Simulation summary

Calculations on RbI in R3m with DFT-PBEsol yield a CBM effective mass of 0.33 m0. In experiments on RbI (Fm-3m), the electron mass is 0.72 m_e (polaron mass, low temperature, cyclotron resonance). Calculations on AuRuMn₂Sb₂ in P4̄m2 (+2% uniaxial strain parallel to [110]) with DFT (LDA) yield an atomic volume of 19 Å³/atom. With DFT-r2SCAN, we obtain for HgTi₂Zr₂ in Cmmm an average DOS within approximately ±0.2 eV of the Fermi level of 1.128 states/eV per atom, a Voigt–Reuss–Hill shear modulus of 38.62 GPa, a Hill-averaged Young's modulus of 103.0 GPa, a ν_VRH of 0.334, an aggregate compressional wave velocity VP of 4.432 km s⁻¹ and a transverse sound velocity vt of the polycrystalline aggregate of 2.215 km s⁻¹. With HSE12, we obtain for Gd₄Rb₃CsSe₈ in R3̄m a calculated band gap Eg of 2.8 eV. With DFT-PBEsol, we obtain for LiPd₂Mn in Fm3̄m a bulk modulus of 123 GPa. With DFT-PBEsol, we obtain for Pt₃LaGe in P4mm a calculated density of 14.02 g/cm^3, an average nearest-neighbor distance ⟨dNN⟩ of 2.541 Å, a unit cell dimension a of 4.102 Å, a c of 5.610 Å and a La-site bond length averaged over the 8 nearest neighbours of 3.156 Å. With TPSS, we obtain for InB₃N₄ in Amm2 a CBM effective mass of 0.30 m0. With DFT-r2SCAN, we obtain for Sn₂Sc₆C in P3̄m1 a ΔEf of -0.7 eV per atom. Calculations on Ge₆SSe₂Te₃ in C2/m (pressure: 1 GPa) with PET-OMat-S (machine-learned potential) yield an atomic volume of 24 Å³/atom. Calculations on Al₂GaScO₆ in P3̄m1 (+3% uniaxial strain parallel to [0001]) with PBE0 yield a calculated band gap Eg of 5.9 eV. Calculations on Sn₂Cd₂STe₃ in Pmmm with DFT-PBEsol yield a ΔEf of -0.3 eV per atom. With DFT-HSE06, we obtain for Zn₃Hg₂S₄Te in R3m a calculated band gap Eg of 0.0 eV. Calculations on Ga₆Co₆Mn in Immm with DFT-PBEsol yield a calculated band gap Eg of 0.0 eV. Calculations on C₅BCl₂MnO₅ in Fdd2 (pressure: 3 GPa) with optB88-vdW yield an atomic volume of 14 Å³/atom. In the lab, C5BCl2MnO5 (Fdd2) at ambient pressure shows a volume of 17.30 Å³/atom (173 K, diffraction). Calculations on Mg₂Hf₂C in R3̄m with PET-MAD-S 1.6 (machine-learned potential) yield a frequency of the lowest Γ-point optical mode (negative values denote imaginary frequencies) of -43.01 cm⁻¹. Calculations on lithium carbodiimide in I4/mmm (biaxial ε∥ = +1%, (001) plane) with DFT-PBEsol yield a strain perpendicular to the (001) plane of -0.636 %.